HLE17 gives Fe2TeSeS2 (Pm) (+1% biaxial strain in the (100) plane) a calculated band gap of 0.00 eV. MS2 gives Cd6S2SeTe3 (Cm) (+2% biaxial strain in the (001) plane, other dimensions held) a calculated band gap of 0.68 eV. PBEsol+D3(BJ) predicts that tetragonal PbCa2NP (P4/mmm, No. 123) has a calculated band gap of 0.00 eV. In the lab, unstrained LuVO4 (I41/amd) shows a band gap of 3.8 eV (single crystal). HSE06 predicts that scheelite-type lutetium orthovanadate (I41/a, No. 88) (-2.4% biaxial strain in the (110) plane) has a calculated band gap of 3.99 eV. When Kr (solid) is measured, the band gap is 11.6 eV (between occupied and unoccupied single-particle bands). HSE06+D3 gives Kr (Fm-3m) a calculated band gap of 8.65 eV. HSE06 predicts that monoclinic ordered PbSn3Se3.5S0.5 (Cm, No. 8) (+1% biaxial strain in the (010) plane) has a calculated band gap of 0.83 eV. BEEF-vdW gives orthorhombic Nb5Sb (Cmmm, No. 65) a calculated band gap of 0.00 eV. HSE06 gives rhombohedral Hf5Al2N3 (R-3m, No. 166) (-1% uniaxial strain along [11-20]) a calculated band gap of 0.00 eV. HSE06 gives Ge3SbO4F3 (R3) a calculated band gap of 3.71 eV. Experimentally, unstrained Ba3Y4O9 (R3) has a band gap of 5.59 eV (powder, diffuse reflectance). HSE06 predicts that rhombohedral Ba3Y4O9 (R3, No. 146) (+2.4% biaxial strain in the (0001) plane) has a calculated band gap of 4.77 eV. In experiments on unstrained HfS3 (ZrSe3 type, P21/m), the optical gap is 1.95 eV (diffuse reflectance spectroscopy). HSE06+D3 predicts that monoclinic HfS3 (hafnium trisulfide) (P21/m, No. 11) (+3% uniaxial strain along [100], other dimensions held) has a calculated band gap of 1.90 eV. r²SCAN predicts that KCdGeO3F (P-6m2) (on the lattice of KSrGeO3F) has a calculated band gap of 1.15 eV. HSE06 gives Cs2PbHgCl6 (Fm-3m) a calculated band gap of 2.22 eV. r²SCAN predicts that tetragonal ScPb2TaO6 (I4/m, No. 87) has a calculated band gap of 2.84 eV. r²SCAN gives monoclinic CdSbSe2Cl (C2/m, No. 12) (on the lattice of CdSbS2Cl) a calculated band gap of 1.65 eV. HSE06 gives rhombohedral HfCoNiSi3 (R3m, No. 160) (+1.5% biaxial strain in the (0001) plane, other dimensions held) a calculated band gap of 0.00 eV. Measurements on unstrained Cu2CdGeSe4 (tetragonal stannite, I-42m) find a band gap of 1.2 eV (single crystal, 300 K, optical absorption). PBEsol predicts that tetragonal copper cadmium germanium selenide (-4.5% biaxial strain in the (100) plane) has a calculated band gap of 0.00 eV. TM predicts that Co6Al5Si (Cmmm) has a calculated band gap of 0.00 eV. OFR2 gives orthorhombic Sr3Al2Ge2 (Immm, No. 71) (-2.25% biaxial strain in the (100) plane) a calculated band gap of 0.00 eV. LDA predicts that monoclinic Sr3Al2Cd4 (C2/m, No. 12) (on the lattice of Sr3Al2Sn4) has a calculated band gap of 0.00 eV. Experiment gives ScAgO2 (R-3m) an optical gap of 3.8 eV (powder, diffuse reflectance). DD-RSH-CAM+SOC gives trigonal ScAgO2 (P3m1, No. 156) a calculated band gap of 3.94 eV. optPBE-vdW predicts that monoclinic Al4NP2Sb (Pm, No. 6) has a calculated band gap of 0.00 eV. r²SCAN gives tetragonal TaMnPd2 (I4/mmm, No. 139) (remark: not the ground state) a calculated band gap of 0.00 eV. LDA predicts that rhombohedral TaNb2N3 (R32, No. 155) has a calculated band gap of 0.00 eV.